Simulation summary

Calculations on a (110)-oriented FeBi2F8 surface [C2/m, #12] (film 11.5 angstroms in thickness) with HSE06 yield an ionization energy of 5.8 eV.
Calculations on the point defect Ti_Zn^× in Ti2Ni9Zn [P4/mmm, #123] (supercell size: 48 atoms) with r²SCAN (remark: doubtful) yield a mean density of states in a window of roughly ±0.4 eV centred on EF of 0.581 states/eV per atom, a net spin magnetic moment per cell of 3.47 Bohr magnetons and a maximum local spin moment of 0.339 Bohr magnetons.
With PBEsol, we obtain for a (110)-oriented RuOsTe4 surface [P2/m, #10] (film 12.8 angstroms in thickness) a CBM depth below vacuum of 4.3 eV.
Calculations on RhNi4CuAl6 [Amm2, #38] with rVV10 yield a mean density of states in a window of roughly ±0.4 eV centred on EF of 0.391 states/eV per atom.
With PBEsol, we obtain for CsCrSe2 [R-3m] an average volume per atom of 25 Å3/atom.
Calculations on an ultrathin sheet of Hf3Te2 [I4/mmm, #139] (1L) with rVV10 yield a cleavage energy of 0.5 J m⁻².
With BLYP, we obtain for the point defect Hf_Ag in 3R-silver indium oxide (on 1 of 7 sublattice sites) (remark: doubtful) a theoretical largest eigenvalue gap in the neighborhood of the Fermi level of 0.222 eV. Measurements on undoped AgInO2 (R-3m) find a band gap of 2.0 eV.
With PBEsol, we obtain for LiCu2TaS4 [P-42m] a calculated density of 4.140 g cm⁻³, a mean nearest-neighbour (NN) spacing of 2.332 Å, an a of 5.445 Å, a c-axis lattice parameter of 5.997 Å and a mean S–neighbor distance (4 nearest neighbors) of 2.370 Å.
Calculations on Hf2IrCo2 [P4/mbm, #127] with PBEsol yield a lowest ω_opt(Γ) (< 0 if imaginary) of 46.61 cm-1.
With LDA, we obtain for a (0001)-oriented Mg3YSc3 surface [P6_3/m, #176] (film 7.8 angstroms in thickness) (remark: doubtful: it includes the strain energy of another functional's geometry) a specific surface energy of 1.1 J m⁻².
Calculations on a (11-20)-oriented ordered Cd0.8Zn0.2S0.2Se0.8 surface [R3m, #160] (film 4.2 angstroms in thickness) with PBEsol yield a specific surface energy of 0.3 J m⁻².
With PBEsol, we obtain for a (111)-oriented Ti2Co6B surface [Fm-3m, #225] (film 12.5 angstroms in thickness) a mean density of states in a window of roughly ±0.2 eV centred on EF of 0.949 states/eV per atom, a spin polarisation near the Fermi level of -29.42 % and a maximum local spin moment of 0.710 Bohr magnetons.
With HSE06, we obtain for the point defect Sb_Se in BeZnSeTe [R3m, #160] (on 1 of 7 sublattice sites) a theoretical largest eigenvalue gap in the neighborhood of the Fermi level of 2.348 eV.
Calculations on a (110)-oriented ordered Mg0.8Zn0.2Ag surface [P4/mmm, #123] (film 6.9 angstroms in thickness) with HSE06 yield a mean density of states in a window of roughly ±0.2 eV centred on EF of 0.301 states/eV per atom.
Calculations on the point defect La_Ba in BaIrGa6 [P4/mmm, #123] (on 1 of 4 sublattice sites) with HSE03 yield a mean density of states in a window of roughly ±0.4 eV centred on EF of 0.320 states/eV per atom.
Calculations on Sc2S2Te [Immm] with PBEsol yield a hole effective mass mh* harmonically averaged over directions of 0.249 mₑ, a GH of 32.22 GPa, a Young's modulus (Voigt–Reuss–Hill average) of 80.45 GPa, a Poisson's ratio from the Hill-averaged bulk and shear moduli of 0.249 and an aggregate compressional wave velocity VP of 4.985 km/s.
Calculations on a (100)-oriented Sr2ZnPAs surface [P2_1/m, #11] (film 7.0 angstroms in thickness) with HISS yield a theoretical minimum vertical band gap of 1.331 eV.
With r²SCAN, we obtain for CdBiAsO5 [P-1] an a of 5.491 Å, a cell parameter along the b axis of 6.993 Å, a c-axis lattice parameter of 7.045 Å, a calculated density of 6.778 g cm⁻³, a mean nearest-neighbour (NN) spacing of 1.874 Å and a mean Bi–neighbor distance (5 nearest neighbors) of 2.297 Å.
With PBEsol, we obtain for the point defect Rh_Te in beta-tellurium trioxide (on 1 of 8 sublattice sites) a substitution energy E_sub of 2.9 eV.
With LDA, we obtain for the point defect V_S^× (site 1 of 4) in TiMo3S8 [Pmm2, #25] (supercell size: 24 atoms) a mean density of states in a window of roughly ±0.4 eV centred on EF of 0.233 states/eV per atom.
With optB88-vdW, we obtain for the (100) surface of Pd2Ni [I4/mmm] (5.4 Å film) an E_vac − EF of 4.9 eV.
Calculations on a (001)-oriented Cs2AgF4 surface [I4/mmm, #139] (film 14.4 angstroms in thickness) with r²SCAN+SOC yield an E_vac − EF of 4.3 eV.
With sX-LDA, we obtain for the (100) surface of Si2GeSn [Ama2] (8.0 Å film, hydrogen-capped) a theoretical minimum vertical band gap of 1.226 eV.
Calculations on Mo5Al3 [I4/mcm] with PBEsol yield a ΔEf of -0.1 eV per atom.
Calculations on an ultrathin sheet of ordered Zr0.5Ti0.5Te2 [C2/m, #12] (2 monolayers) with r²SCAN+D3(BJ) yield a mean density of states in a window of roughly ±0.2 eV centred on EF of 0.270 states/eV per atom.
Calculations on Rb substituting for Sr (6-fold site) in Sr3V2O8 [R-3m] (1 in 12) with RS-DDH yield a theoretical largest eigenvalue gap in the neighborhood of the Fermi level of 4.965 eV, a net spin magnetic moment per cell of 1 Bohr magnetons and a maximum local spin moment of 0.078 Bohr magnetons. Experiment gives undoped Sr3V2O8 (R-3m) a band gap of 3.45 eV (powder, 295 K, UV-visible diffuse reflectance).
Calculations on the point defect Br_Cl in CuH3NCl [I2_13, #199] (on 1 of 8 sublattice sites) with r²SCAN yield an a of 8.405 Å, an average distance from the impurity site to its closest neighbour of 2.229 Å and a relative change in mean atomic volume of 1.563 %.
Calculations on the point defect Cs_Rb in RbK2TeH [P4/mmm, #123] (25% Cs doping) with M08-HX yield a theoretical largest eigenvalue gap in the neighborhood of the Fermi level of 5.335 eV and a theoretical energy gap between occupied and unoccupied states of 5.335 eV.
With HSE06, we obtain for a (001)-oriented surface of strontium polonide (SrPo) [Fm-3m, #225] (film 13.5 angstroms in thickness) a mean nearest-neighbour (NN) spacing of 3.383 Å, a slab thickness between the outermost nuclei of 10.45 Å and a minimum interatomic distance of 3.339 Å.
Calculations on Lu substituting for Yb in Yb4As3 [I-43d] (1 in 16) with PBEsol yield a mean density of states in a window of roughly ±0.4 eV centred on EF of 0.530 states/eV per atom.
With PBEsol, we obtain for Sc4C2SbAs [Amm2, #38] an a of 13.64 Å, a cell parameter along the b axis of 3.368 Å, a c-axis lattice parameter of 5.817 Å, a calculated density of 4.977 g cm⁻³, a mean nearest-neighbour (NN) spacing of 2.442 Å and a mean As–neighbor distance (6 nearest neighbors) of 2.801 Å.
With HSE06, we obtain for a (10-10)-oriented Ca3RhGa3Ge2 surface [P-62m, #189] (film 11.9 angstroms in thickness) a theoretical VBM–CBM gap of 0.0 eV.